Simulation summary

compound & space group & system & functional & remark & result & expt. \\
\hline
alpha-quartz silica & - & - & GW (G₀W₀@PBEsol) & - & computed smallest direct gap 9.207 eV & SiO2 (P42/mnm): optical gap = 8.75 eV (single crystal, 290 K, optical absorption threshold) \\
MnCdSeTe & P3m1, trigonal & - & revTPSS & - & magnetic moment 1.2 μB/atom & - \\
BiAs6 & C2/m, monoclinic & - & DFT-PBE & - & density of states within about 0.2 eV of the Fermi level 0.459 states/eV per atom & - \\
GeSb2S2Te2 & - & ultrathin sheet, biaxially strained in plane by +0.8% & DFT (LDA) & doubtful & electron effective mass 0.12 m_e & - \\
Cu2ZnGeTe4 & I-4, tetragonal & - & DFT-PBEsol & - & volume 27 Å³/atom & - \\
SnWS2Se2 & P2/m & - & rev-vdW-DF2 & - & density of states within about 0.2 eV of the Fermi level 0.398 states/eV per atom & - \\
Nb3SnS6Se2 & Pm, monoclinic & - & DFT (LDA) & doubtful: it includes the strain energy of another functional's geometry & formation energy -0.9 eV/atom & - \\
Al3PAs2 & P3m1, trigonal & (0001)-plane biaxial strain: +2.4% & PBE+D3(BJ) & - & energy relative to the unstrained cell 12.88 meV/atom; mean in-plane stress, positive in tension 3.809 GPa & - \\
Ni20Zn2GaB6 & Fm-3m, cubic & - & DFT-PBE & - & formation energy -0.3 eV/atom & - \\
Sr2BiTaO6 & Pmm2, orthorhombic & - & revPBE & without LO-TO splitting & highest zone-center phonon 758 cm-1 & - \\
CaZn2Sb2 & P-3m1, trigonal & external pressure of 2 GPa & PET-OMat-S (machine-learned potential) & - & volume 25 Å³/atom & CaZn2Sb2 (P-3m1) at ambient pressure: volume = 25.50 Å³/atom (diffraction) \\
Ta3GeSi5 & Cm, monoclinic & - & PET-OMat-S (machine-learned potential) & - & formation energy -0.3 eV/atom & - \\
Rh2O3(II)-type indium oxide & - & (100)-plane biaxial strain: -1.5% & vdW-DF-cx & - & computed smallest direct gap 0.814 eV & unstrained In2O3 (Ia-3): optical gap = 3.7 eV (roughly, the onset of strong absorption, above a weak onset, at an unstated temperature) \\
ZrGeSi2O8 & C2, monoclinic & - & DFT-PBEsol & - & formation energy -2.6 eV/atom & - \\
CuBeN & P2_1/c, monoclinic & - & PET-MAD-S 1.6 (machine-learned potential) & - & formation energy -0.5 eV/atom & - \\
Sc2CH2 & I-4m2, tetragonal & - & DFT-HSE06 & - & computed smallest direct gap 2.385 eV & - \\